* BaTiO3 (Amm2), -1.5% uniaxial strain along [010]: rigid-ion Morse (force field) (remark: doubtful) min. optical phonon freq. at Γ (imag. as negative) 190.0 1/cm
* NbMo7N8 (P3m1), under uniaxial strain of -3% in the [0001] direction: DFT (PBE) theoretical bandgap 0.00 eV
* Al4AsSb3 (R3m): DFT (PBE) (remark: doubtful: it includes the strain energy of another functional's geometry) ΔE_f -0.22 eV atom⁻¹
* TiSnSSe3, isolated sheet, -2% uniaxial strain along the shortest lattice vector: DFT (PBE) σ_2D (uniaxial, tensile positive) -0.465 N/m
* cubic Hf3N4 (I-43d), +1% biaxial strain in the (111) plane: DFT (PBE) (remark: doubtful) E_strain 2.490 meV per atom
* TaNb2VO10 (Pm), -1.5% equibiaxial strain in (001): DFT (PBEsol) volume per atom 13.1 A^3/atom
* PbTiS3 (Pm-3m), at 3 GPa: PW91 theoretical bandgap 0.00 eV
* AuLi2AsS4 (P-42m): MS2 theoretical smallest valence-to-conduction band gap at the same k-point 0.843 eV
* VS2, isolated sheet, ε_yy = +3%, other strain components zero, y in-plane and ⊥ shortest lattice vector: SevenNet-0 (machine-learned potential) (remark: without LO-TO splitting) highest-frequency Γ mode without LO–TO splitting 337 1/cm
* Ag6InSn (P4/mmm), +1% biaxial strain in the (001) plane: DFT-LDA cell length a 5.845 Å, lattice parameter c 4.078 Å, density ρ 10.50 g/cm3, mean nearest-neighbour distance 2.897 Å, distance from tin to the closest atom in its first coordination shell 2.916 Å, largest Sn–ligand distance in the first coordination shell 2.922 Å
* Pb2SeTe (R-3m), +1% equibiaxial strain in (0001): PET-MAD-S 1.6 (machine-learned potential) E_strain 1.003 meV per atom, average of the two in-plane principal stresses (tension taken as positive) 0.496 GPa
* CuAlO2 (R3m), at 1.5 GPa: DFT-LDA volume per atom 10.5 A^3/atom; vs lab value: CuAlO2 (R-3m) at ambient pressure: volume = 10.04 Å³/atom (diffraction)